Simulation summary

When unstrained Ba2ScNbO6 (phase not stated) is measured, the static permittivity is 35.7 (ceramic, microwave).
Q: What does GGA-PBEsol give for double perovskite Ba2ScNbO6 [Fm-3m] (-0.8% biaxial strain in the (001) plane)?
A: The static ε_r is 49.

Task: estimate the GGA-PBE result for Ba2ZrSnO6 [Fm-3m] (on the lattice of Ba2TiSnO6).
Answer: static ε_r 21

Experimentally, CsCl (Pm-3m) has a static permittivity of 7.2.
Task: estimate the GGA-PBEsol result for rock-salt cesium chloride.
Answer: static ε_r 6

Task: estimate the GGA-PBE result for AlInPAs [No. 25] (under 1.5 GPa) (remark: doubtful).
Answer: static ε_r 13

Q: What does r²SCAN give for cubic potassium hexafluorosilicate?
A: The static ε_r is 5.

Task: estimate the GGA-PBEsol result for Al2GaIn2P5 [No. 160] (remark: doubtful).
Answer: static ε_r 12

Task: estimate the GGA-PBEsol result for SiGeN2O [P21] (+1% biaxial strain in the (100) plane).
Answer: static ε_r 7

Task: estimate the PBE+D3(BJ) result for LiInO2 [P4/nmm] (+0.75% biaxial strain in the (001) plane) (remark: doubtful).
Answer: static ε_r 72

Q: What does PBE+D3(BJ) give for ScGaO3 [No. 156] (lattice fixed to that of AlScO3)?
A: The static ε_r is 13.

Task: estimate the GGA-PBEsol result for ZrHfBa2O6 [No. 123] (under uniaxial strain of -1.5% in the [110] direction, other dimensions fixed).
Answer: static ε_r 50

In experiments on unstrained MgO (cubic, Fm-3m), the static permittivity is 9.65 (298 K).
Task: estimate the GGA-PBEsol result for B1 magnesium oxide (under biaxial strain of +3% in the (111) plane).
Answer: static ε_r 12

Task: estimate the GGA-PBEsol result for ZnK4P2 [No. 166] (under biaxial strain of +1.5% in the (0001) plane) (remark: doubtful).
Answer: static ε_r 9

Q: What does GGA-PBE give for NaO [P-62m] (-0.8% biaxial strain in the (11-20) plane)?
A: The static ε_r is 6.

When SrTiO3 (Pm-3m) at ambient pressure is measured, the static permittivity is 300 (microwave).
Q: What does GGA-PBEsol give for cubic strontium titanate (under 6 GPa) (remark: doubtful)?
A: The static ε_r is 310.

In the lab, unstrained SiC (β, F-43m) shows a static permittivity of 9.72 (300 K).
Task: estimate the GGA-PBEsol result for 3C-SiC [F-43m] (+2% biaxial strain in the (111) plane).
Answer: static ε_r 11

Q: What does GGA-PBE give for magnesium germanium nitride (MgGeN2) [No. 166] (uniaxial [0001] strain of +1.6%)?
A: The static ε_r is 25.

Q: What does r²SCAN give for rubidium hexafluorophosphate (RbPF6) [No. 148]?
A: The static ε_r is 4.

Task: estimate the GGA-PBEsol result for ZnMgO2 [No. 160] (under biaxial strain of +0.8% in the (0001) plane).
Answer: static ε_r 8

As measured, ZrO2 (cubic, Fm-3m) at ambient pressure has a static permittivity of 27.2.
Task: estimate the GGA-PBE result for cubic zirconia (under 2.5 GPa).
Answer: static ε_r 44

Task: estimate the PBE+D3(BJ) result for Al4Te2SeS [No. 156] (under 2 GPa) (remark: doubtful).
Answer: static ε_r 10

When HfO2 (phase not stated) is measured, the static permittivity is 25 (298 K).
Q: What does GGA-PBEsol give for t-hafnium oxide (remark: doubtful)?
A: The static ε_r is 61.

As measured, LiH (Fm-3m) has a static permittivity of 13.2 (298 K, lithium-6 isotope).
Q: What does GGA-PBEsol give for B1 lithium hydride?
A: The static ε_r is 14.

In experiments on LaYO3 (Pnma), the static permittivity is 29 (film, La2O3 and Y2O3 combined 1:1).
Task: estimate the GGA-PBE result for lanthanum yttrium oxide (LaYO3) [No. 156] (uniaxial [1-100] strain of +1.2%).
Answer: static ε_r 24

Task: estimate the GGA-PBE result for HfMg2GeO6 [No. 146].
Answer: static ε_r 14